Simulation summary

formula	space group	case	method	remark	result	experimental value
Ni2RuMo3Si3	P3m1	neutral Ru-on-Ni antisite defect (next to 5 Mo and 3 Si), 36-atom cell	DFT-PBE	-	average outward relaxation of the first-neighbor shell around the defect 0.077 Å; largest atomic shift in the host crystal 0.183 Å	-
Al5Mo	P6_322	-	PET-OMat-S (machine-learned potential)	-	heat of formation -0.24 eV/atom	-
Ga5P2As3	R3m	substitutional S on the P site (site 2 of 2), 1 in 8	DFT-PBEsol	-	substitution energy E_sub 0.35 eV	-
delta-GaSe	P63mc	sheet, 3 layers	DFT (LDA)	-	calculated band-gap energy 1.25 eV	GaSe (P63mc): band gap = 3.0 eV (film, 2 layers, 77 K, scanning tunnelling spectroscopy)
Al4GaP3As2 (100)	Imm2	5.9 Å film	HSE06@PBE	-	conduction band minimum below the vacuum level 4.86 eV	-
BiSb3Te6	Pm	nanosheet, 1 layer	HSEsol	-	calculated E_g (direct) 1.229 eV	bulk BiSb3Te6 (alloy, R-3m): band gap = 0.17 eV (FTIR absorption edge)
Ga2Al7P3As6	Cm	-	DFT-PBE	-	cell volume per atom 22.7 Å³ per atom	-
MoGeSi	I4mm	-	AM05	-	electronic density of states near the Fermi level (within about 0.4 eV) 0.166 states/eV per atom	-
GaBaBO3H2	P6_3/m	substitutional Ge on the B site, 16.7% Ge	PBE0@PBE	-	calculated largest E_g near the Fermi energy 2.884 eV; calculated gap between the highest occupied and lowest unoccupied levels 1.978 eV; net spin magnetic moment per cell 1 μ_B; maximum atom-resolved spin moment 0.129 μ_B	-
In4TeSeS2	Cm	-	vdW-DF-cx	-	calculated E_g (direct) 0.464 eV	-
SnAgAu2 (110)	Cmcm	10.2 Å film	DFT-r2SCAN	doubtful	electronic density of states near the Fermi level (within about 0.2 eV) 0.273 states/eV per atom	-
ZnCdMg2O4	Cm	neutral O vacancy (site 2 of 8), 32-atom cell, from the pure elements	DFT-PBE	-	E_form 3.71 eV	-